In experiments on KLaO2 (R-3m) at ambient pressure, the volume is 18.49 Å³/atom (diffraction). Within revPBE+D3(BJ), rhombohedral KLaO2 (space group R-3m) (at a pressure of 10 GPa) is found to have a cell volume per atom of 20 A^3/atom. monoclinic AlGaO3 (space group Cm) (-1% biaxial strain parallel to (010)) was studied in PBE, where its maximum first-shell bond length around oxygen equals 2.108 angstrom and its strain perpendicular to the (010) plane equals 0.542 %. Within WC, hexagonal PbTaTe3 (space group P63/mmc) is found to have a density of states within about 0.2 eV of the Fermi energy of 0.565 states/eV per atom. ferroelectric LiNbO3 (space group R3c) was studied in WC (remark: doubtful), where its average electron effective mass equals 1.39 m₀. In experiments on Ag2CO3 (monoclinic, P21/m), the band gap is 2.5 eV. triclinic Ag2CO3 (silver carbonate) (space group P-1) was studied in HSE06@PBE, where its calculated VBM–CBM gap equals 2.4 eV. trigonal MnPtTe2 (space group P-3m1) was studied in SCAN, where its calculated VBM–CBM gap equals 0.0 eV. Within PBE, Mg2SnO4 (space group Pbam) (remark: without LO-TO splitting) is found to have a highest Γ-point phonon frequency of 661 cm^-1. Within PBEsol, monoclinic CoIr2PtSi4 (space group Pm) (remark: doubtful: it includes the strain energy of another functional's geometry) is found to have a formation energy from the elements of -0.7 eV/atom. A sheet of BrFeNiP (+1.6% in-plane uniaxial strain perpendicular to the shortest lattice vector) was studied in PBEsol, where its unit-cell parameter a equals 3.457 angstrom, its b-axis length equals 3.768 angstrom, its average distance from each atom to its closest neighbor equals 2.199 angstrom, its geometric thickness (center to center of the outermost atoms) equals 2.746 angstrom, its shortest Fe–neighbor distance in the first coordination shell equals 2.146 angstrom and its maximum first-shell bond length around iron equals 2.573 angstrom. cubic Ag3Ta (space group Pm-3m) (+1.5% strain applied along the [111] axis) was studied in AM05, where its density of states within about 0.2 eV of the Fermi energy equals 1.794 states/eV per atom and its uniaxial stress σ (positive in tension) equals 2.248 GPa. Within LDA, orthorhombic F4Na3Rb (space group Cmmm) is found to have a calculated VBM–CBM gap of 5.0 eV. Within PBEsol, BeFeNi2 (space group P4/mmm) (+2.25% biaxial strain in the (001) plane, other dimensions held) is found to have a calculated VBM–CBM gap of 0.0 eV. Sn2Pb2SSe3 (space group Pm) was studied in LDA, where its cell volume per atom equals 26 A^3/atom. Measurements on V2O5 (Pmmn) find a formation enthalpy of -2.295 eV/atom (298 K, Kubaschewski thermochemical tables). Within PBEsol, δ-vanadium pentoxide (remark: doubtful: it includes the strain energy of another functional's geometry) is found to have a formation energy from the elements of -2.2 eV/atom. BaCuGaP2 (space group I-4m2) was studied in PBEsol, where its unit-cell parameter a equals 3.902 angstrom, its unit-cell edge length c equals 13.05 angstrom, its ρ_calc equals 5.559 g/cm^3 and its average distance from each atom to its closest neighbor equals 2.603 angstrom. tetragonal C2Re5ScSn2 (space group I4/mmm) was studied in PET-OMat-S (machine-learned potential) (remark: without LO-TO splitting), where its highest Γ-point phonon frequency equals 762 cm^-1. MoNbS4 (space group Cmmm) was studied in PBE, where its cell volume per atom equals 20 A^3/atom. Within PET-OMat-S+D3(BJ) (machine-learned potential), rhombohedral AlN2Sc (space group R3m) is found to have a formation energy from the elements of -1.5 eV/atom. Within PBEsol, Zn7S5Se2 (space group I-4m2) is found to have an average electron effective mass of 0.14 m₀. Within PBE, rhombohedral In7N4P3 (space group R3m) (remark: doubtful: it includes the strain energy of another functional's geometry) is found to have a formation energy from the elements of 0.1 eV/atom. Within MACE-MPA-0 (machine-learned potential), rhombohedral Au2Li4SiSn (space group R3m) is found to have a minimum optical phonon frequency ω_min at the Γ point (imaginary modes negative) of 47.51 cm^-1. rhombohedral Al2LaLuO6 (space group R32) was studied in rSCAN (remark: doubtful), where its hole effective mass m_h* harmonically averaged over directions equals 0.969 m₀. orthorhombic Cu2KO4Rb (space group Amm2) (-0.8% biaxial strain parallel to (001)) was studied in PBEsol, where its cell volume per atom equals 18 A^3/atom. tetragonal AlAs2In2Sb (space group I-4m2) (-2% biaxial strain parallel to (001)) was studied in PET-OMat-S (machine-learned potential), where its strain energy E_s equals 5.141 meV atom⁻¹ and its average in-plane stress (σ_xx + σ_yy)/2 (tensile > 0) equals -1.425 GPa. Within rev-vdW-DF2, MgSn5O6 (space group P4mm) is found to have a ρ_calc of 5.521 g/cm^3, an average distance from each atom to its closest neighbor of 2.179 angstrom, a unit-cell parameter a of 3.866 angstrom and a Mg-site bond length averaged over the 4 nearest neighbours of 1.982 angstrom. Within revTPSS, tetragonal AlC2Hf (space group P4/mmm) (remark: doubtful: it includes the strain energy of another functional's geometry) is found to have a formation energy from the elements of -0.2 eV/atom. Within PBE, tetragonal CoFeNi (space group I4mm) is found to have a ρ_calc of 8.563 g/cm^3, an average distance from each atom to its closest neighbor of 2.487 angstrom, a unit-cell parameter a of 2.492 angstrom, a unit-cell edge length c of 10.83 angstrom and a Ni-site bond length averaged over the 12 nearest neighbours of 2.505 angstrom. monoclinic HfS8V2Zr (space group P2/m) (strained +6.75% in shear between [010] and [100]) was studied in PBE+D3(BJ), where its density of states within about 0.4 eV of the Fermi energy equals 0.490 states/eV per atom, its near-E_F spin polarization equals 67.33 %, its maximum local spin moment equals 1.062 Bohr magnetons, its strain energy E_s equals 14.71 meV atom⁻¹ and its shear stress τ equals 3.711 GPa. Within LAK, tetragonal CaMn2O6Sr (space group P4/mmm) (remark: not the ground state) is found to have a net magnetic moment μ of 0.6 μ_B/atom. Within PBE, monoclinic GaIMnTe2 (space group P2/m) is found to have a net magnetic moment μ of 0.0 μ_B/atom. Within r²SCAN+D3(BJ), trigonal Hf2S6Ti (space group P-3m1) is found to have a cell volume per atom of 21 A^3/atom. Within PET-MAD-S 1.6+D3(BJ) (machine-learned potential), YSc2N3 (space group P-3m1) is found to have a minimum optical phonon frequency ω_min at the Γ point (imaginary modes negative) of 152.5 cm^-1.